First-principles data

In the lab, CdSe (P63mc) shows an ionisation energy of 6.6 eV (photoemission threshold). When wurtzite CdSe (11-20) (t<sub>film</sub> = 6.4 Å) is calculated with PBE0@PBE, the IP is 6.79 eV.

When a slab cut parallel to the (100) plane of NbTiO<sub>4</sub> (approximately 10 Å in thickness, {110}-oriented in the parent tetragonal frame, selenium in place of the outermost oxygen) is calculated with GGA-PBE, the DOS near E<sub>F</sub> (about ±0.2 eV) is 0.495 states/eV per atom, the spin polarisation near the Fermi level is 29.58 % and the maximum local spin moment is 0.505 μ_B.

When the (11-20) surface of Al3SbAs2 (P3m1) (4.2 Å film) is calculated with GGA-PBE, the CBM depth below vacuum is 3.68 eV.

We ran mBJ on MgS (P6<sub>3</sub>mc) and found that its calculated largest gap near E<sub>F</sub> is 5.080 eV and its calculated energy gap between occupied and unoccupied states is 5.080 eV.